At the GGA-PBEsol level, monoclinic HfSi<sub>4</sub>Ti<sub>2</sub>W (Pm) (ε<sub>biax</sub> = -3% in the (001) plane) shows a volume of 14.4 Å³ per atom.
According to GGA-PBE, cubic BAs (F-43m) has a volume of 14.0 Å³ per atom. As measured, BAs (F-43m) has a volume of 13.63 Å³/atom (diffraction).
According to PET-MAD-S 1.6+D3(BJ) (machine-learned potential), willemite-II silicon nitride (I-43d) (+2.4% axial strain in the [001] direction) has a volume of 9.5 Å³ per atom. Experimentally, unstrained Si3N4 (P63/m) has a volume of 10.39 Å³/atom (200 K, diffraction).
According to PET-OMat-S (machine-learned potential), orthorhombic Al<sub>3</sub>As<sub>2</sub>P (Imm2) has a volume of 22.6 Å³ per atom.